Calculations on AgYGe<sub>2</sub>S<sub>4</sub> (P2/m, #10) with TM (remark: doubtful) yield a mean electron mass of 0.62 electron masses.
With DFT-PBEsol, we obtain for ReB (Pnma) a lowest optical phonon at the zone centre (negative if imaginary) of 88.77 cm⁻¹.
Calculations on WN<sub>2</sub> (P-6m2, #187) (+2.4% biaxial strain in the (10-10) plane) with DFT-r2SCAN yield a lowest optical phonon at the zone centre (negative if imaginary) of 525.9 cm⁻¹, a mean electronic relative permittivity of 13.90 and a long-wavelength refractive index (mean over directions) of 3.728.
With DFT-r2SCAN, we obtain for Nb<sub>2</sub>TaTiN<sub>4</sub> (P4mm, #99) (on the lattice of HfTaNb2N4) a density of states within about 0.2 eV of the Fermi level of 0.458 states/eV per atom.
With DFT-r2SCAN, we obtain for AlGa<sub>4</sub>ScSb<sub>6</sub> (P3m1, #156) a density of 4.982 g/cm³, a mean distance to the nearest neighbour of 2.675 Å, a lattice constant a of 4.366 Å, a lattice constant c of 21.83 Å and a mean distance from the Sb site to its 4 nearest neighbours of 2.694 Å.
Calculations on RuIrW<sub>2</sub> (Cmmm, #65) with rSCAN yield a density of states within about 0.2 eV of the Fermi level of 0.726 states/eV per atom.
With DFT-r2SCAN, we obtain for B19 PtTi (remark: without LO-TO splitting) a top optical phonon of 256 cm⁻¹.
With DFT-PBEsol, we obtain for ceria (CeO<sub>2</sub>) (+1.5% uniaxial strain along [001]) a volume of 13.2 Å³ per atom. Experimentally, unstrained CeO2 (Fm-3m) has a volume of 13.20 Å³/atom (diffraction).
Calculations on Ga<sub>2</sub>ZrLuLa (I-4m2, #119) (at 2 GPa) with DFT-PBEsol (remark: without LO-TO splitting) yield a top optical phonon of 229 cm⁻¹.
With Stillinger-Weber (force field), we obtain for Zn<sub>3</sub>CdSe<sub>3</sub>Te (Cm, #8) (+3% uniaxial strain along [001]) a lowest optical phonon at the zone centre (negative if imaginary) of 68.22 cm⁻¹.
Calculations on AlCuBa<sub>2</sub> (R3m, #160) with DFT-HSE06 (remark: without LO-TO splitting) yield a top optical phonon of 207 cm⁻¹.
With DFT-HSE06, we obtain for Rb2MgGeTe4 (I-42m) (-0.8% biaxial strain in the (100) plane) a calculated smallest direct gap of 1.741 eV.
Calculations on Si<sub>2</sub>Sb<sub>2</sub>TeSe<sub>5</sub> (P1, #1) (at 1 GPa) with r2SCAN+D3(BJ) yield a calculated band gap of 0.71 eV.
With DFT-PBEsol, we obtain for PdAgAu<sub>6</sub> (Cmmm, #65) an elastic Debye temperature of 183.3 K.
Calculations on HfBaF<sub>6</sub> (R-3m, #166) with PET-MAD-S 1.6 (machine-learned potential) (remark: without LO-TO splitting) yield a top optical phonon of 601 cm⁻¹.
Calculations on Ca<sub>4</sub>AsTe<sub>2</sub>Cl (I4/mmm, #139) with GLLB-SC (remark: doubtful) yield a mean electron mass of 0.38 electron masses.